{"compound": "B2 potassium iodide", "system": "(110) face, film thickness 15.4 Å", "method": "HSEsol", "calculated smallest direct gap [eV]": 3.928, "measured": "bulk KI (Fm-3m): band gap = 6.3 eV"}
{"compound": "β-gallium(III) oxide", "system": "(100) face, film thickness 11.9 Å", "method": "GGA-PBE", "calculated smallest direct gap [eV]": 2.267, "measured": "bulk Ga2O3 (β, C2/m): smallest direct gap = 4.9 eV (ARPES)"}
{"compound": "GeSiO4", "space_group": "Pc", "system": "(010) surface, 14.3 Å film", "method": "GGA-PBE", "calculated smallest direct gap [eV]": 2.861}
{"compound": "ilmenite-type LiNbO3", "space_group": "R-3", "system": "(0001) surface, 4.7 Å film", "method": "LDA", "calculated smallest direct gap [eV]": 4.040, "measured": "bulk LiNbO3 (R3c): smallest direct gap = 4.0 eV (single crystal, 298 K, direct transition)"}
{"compound": "SnPb4S4Se", "space_group": "I4mm", "system": "(100) face, film thickness 4.3 Å", "method": "HSEsol", "calculated smallest direct gap [eV]": 2.321}
{"compound": "As4P3Br3", "space_group": "Cm", "system": "2D sheet, thickness 1 layer", "method": "GLLB-SC", "calculated smallest direct gap [eV]": 1.626}
{"compound": "ordered Ga0.6Al0.4P0.4As0.6", "space_group": "Imm2", "method": "LDA", "calculated smallest direct gap [eV]": 1.060}
{"compound": "zinc-blende ZnSe", "space_group": "F-43m", "system": "(110) face, film thickness 8.1 Å", "method": "HSE06@PBE", "calculated smallest direct gap [eV]": 2.755, "measured": "ZnSe (F-43m): band gap = 2.7 eV (p-type)"}
{"compound": "C", "space_group": "R-3", "system": "(10-11) surface, 3.9 Å film, hydrogen-capped", "method": "HSE06@PBE", "calculated smallest direct gap [eV]": 5.259, "measured": "bulk C (diamond, Fd-3m): smallest direct gap = 7.4 eV (single crystal, 300 K, type IIa, optical)"}
{"compound": "ordered In0.75Al0.25N", "space_group": "P3m1", "method": "GGA-PBE", "calculated smallest direct gap [eV]": 0.336}
{"compound": "BAl2As2Sb", "space_group": "Imm2", "system": "(100) face, film thickness 7.8 Å", "method": "TPSS", "calculated smallest direct gap [eV]": 0.770}
{"compound": "alpha-quartz silica", "space_group": "P3221", "system": "(0001) face, film thickness 5.5 Å", "method": "GGA-PBE", "calculated smallest direct gap [eV]": 3.553, "measured": "bulk SiO2 (P42/mnm): optical gap = 8.75 eV (single crystal, 290 K, optical absorption threshold)"}
{"compound": "SnSSe", "space_group": "P3m1", "method": "PBE0@PBE", "calculated smallest direct gap [eV]": 2.249}
{"compound": "Ge2SSe", "space_group": "P21/m", "system": "sheet, 4 layers", "method": "HSE06@PBE", "calculated smallest direct gap [eV]": 1.703, "measured": "bulk Ge2SSe (alloy, Pnma): smallest direct gap = 1.38 eV (polarised absorption and photoreflectance)"}
{"compound": "Ca2SbCl", "space_group": "P3m1", "method": "HSE06@PBE", "calculated smallest direct gap [eV]": 1.919}
{"compound": "ScAlN2", "space_group": "R-3m", "system": "(10-10) surface, 5.3 Å film", "method": "GGA-PBEsol", "calculated smallest direct gap [eV]": 0.541}
{"compound": "Rb2ClI", "space_group": "P4/mmm", "system": "(110) surface, 11.7 Å film", "method": "r²SCAN", "calculated smallest direct gap [eV]": 4.367}
{"compound": "monoclinic YLiO2", "system": "(010) face, film thickness 15.2 Å", "method": "GGA-PBE", "calculated smallest direct gap [eV]": 3.084}
{"compound": "ordered Sc0.5In0.5N", "space_group": "P4/mmm", "method": "GGA-PBE", "calculated smallest direct gap [eV]": 0.604}
{"compound": "ordered In0.5Ga0.5P0.5Sb0.5", "space_group": "P3m1", "system": "(11-20) face, film thickness 8.4 Å", "method": "HSE06", "calculated smallest direct gap [eV]": 1.941}
{"compound": "wurtzite gallium phosphide", "system": "(11-20) face, film thickness 3.9 Å", "method": "HSE06@PBE", "calculated smallest direct gap [eV]": 2.800, "measured": "GaP (P63mc): band gap = 2.19 eV (nanostructure, film, 10 K, photoluminescence excitation)"}
{"compound": "hexagonal cadmium telluride", "system": "(11-20) face, film thickness 11.7 Å", "method": "HSE06@PBE", "calculated smallest direct gap [eV]": 2.039, "measured": "CdTe (P63mc): band gap = 1.47 eV (film, UV-Vis absorption)"}
{"compound": "β-silicon nitride", "space_group": "P63/m", "system": "(0001) face, film thickness 7.2 Å", "method": "HSE06@PBE", "calculated smallest direct gap [eV]": 3.321, "measured": "bulk Si3N4 (c (cubic), Fd-3m): band gap = 4.8 eV"}
{"compound": "WSSe", "space_group": "P-3m1", "system": "2D sheet, thickness 1 layer", "method": "GGA-PBE", "calculated smallest direct gap [eV]": 1.810, "measured": "WSSe (alloy, P63/mmc): optical gap = 1.77 eV (1 layer, micro-photoluminescence peak)"}
{"compound": "ordered W0.5Mo0.5SSe", "space_group": "Cm", "method": "HSE06@PBE", "calculated smallest direct gap [eV]": 1.867, "measured": "W0.5Mo0.5SSe (alloy, P63/mmc): optical gap = 1.74 eV (nanostructure, UV-Vis absorbance)"}
{"compound": "LaCuOSe (lanthanum copper oxyselenide)", "space_group": "P4/nmm", "system": "(100) face, film thickness 8.0 Å", "method": "HSE06", "calculated smallest direct gap [eV]": 2.352, "measured": "bulk LaCuOSe (P4/nmm): band gap = 2.8 eV (direct)"}
{"compound": "GeSi2N4", "space_group": "P21/m", "system": "(010) face, film thickness 4.4 Å", "method": "PBE0@PBE", "calculated smallest direct gap [eV]": 2.728}
{"compound": "ordered MgSn0.5Si0.5N2", "space_group": "I-4", "system": "(100) face, film thickness 11.8 Å", "method": "HSE06@PBE", "calculated smallest direct gap [eV]": 0.609}
{"compound": "rock-salt SrO", "space_group": "Fm-3m", "system": "(110) surface, 9.1 Å film", "method": "HSE06", "calculated smallest direct gap [eV]": 2.624, "measured": "bulk SrO (NaCl type, Fm-3m): smallest direct gap = 5.79 eV (single crystal, 2 K, direct gap at X point)"}
{"compound": "HfY2O5", "space_group": "Cmcm", "system": "(001) face, film thickness 16.3 Å", "method": "HSE06@PBE", "calculated smallest direct gap [eV]": 4.689}
{"compound": "Sb2Se3 (antimony triselenide)", "space_group": "Pnma", "system": "2D sheet, 3-layer", "method": "PBE+D3(BJ)", "calculated smallest direct gap [eV]": 0.843, "measured": "bulk Sb2Se3 (Pnma): smallest direct gap = 1.22 eV"}
{"compound": "GaCsS2-mC16", "space_group": "C2/c", "method": "HSE06@PBE", "calculated smallest direct gap [eV]": 4.265}